Simulation summary

r2SCAN+D3(BJ) predicts that Hf3TiO8 (space group Immm) has an enthalpy of formation of -3.7 eV atom⁻¹. DFT-r2SCAN predicts that D0a NbPt3 has a lattice parameter a of 4.590 angstrom, a unit-cell parameter b of 5.569 angstrom, a unit cell dimension c of 4.895 angstrom, a ρ of 18.00 g cm⁻³, an average nearest-neighbor distance of 2.778 angstrom and a smallest interatomic separation of 2.774 angstrom. Experiment gives NbPt3 (Pmmn) a = 4.564, b = 5.534 Å (cell quoted from ICSD 645212, on the paper's own axes). DFT-HSE06 gives HfCrAlC (space group P-6m2) a density of electronic states g(E) within roughly 0.4 eV on either side of the Fermi level of 0.261 states/eV per atom, an electron spin polarization in an energy window around EF of 1.51 % and a highest spin magnetic moment among all atomic sites of 2.320 μ_B. SG4 gives a (001)-oriented surface of YRe4Si2 (space group P4_2/mnm) (8.2 Å thin film) a density of electronic states g(E) within roughly 0.2 eV on either side of the Fermi level of 0.642 states/eV per atom. DFT-r2SCAN gives substitutional tin on the silicon site (SnSi) in Sr3Al2Si2 (space group Immm) (doped with 25% tin) a lattice parameter a of 4.277 angstrom, a unit-cell parameter b of 4.888 angstrom, a unit cell dimension c of 19.39 angstrom, an average nearest-neighbor distance at the 2-coordinate dopant site of 2.705 angstrom and a relative change in volume per atom of 3.525 %. PET-OMat-S (machine-learned potential) predicts that a (11-20)-oriented surface of WMo2CrN4 (space group P-6m2) (5.6 Å thin film) has a surface energy γ of 2.0 J/m². HISS gives a (001)-oriented surface of Na5InS4 (space group P2_1/m) (15.6 Å thin film) a CBM depth below vacuum of 1.5 eV. DFT-r2SCAN gives the (100) surface of Ag3CuIn (space group Pnma) (13.9 Å film) an average nearest-neighbor distance of 2.684 angstrom, a slab thickness between the outermost nuclei of 12.79 angstrom and a smallest interatomic separation of 2.412 angstrom.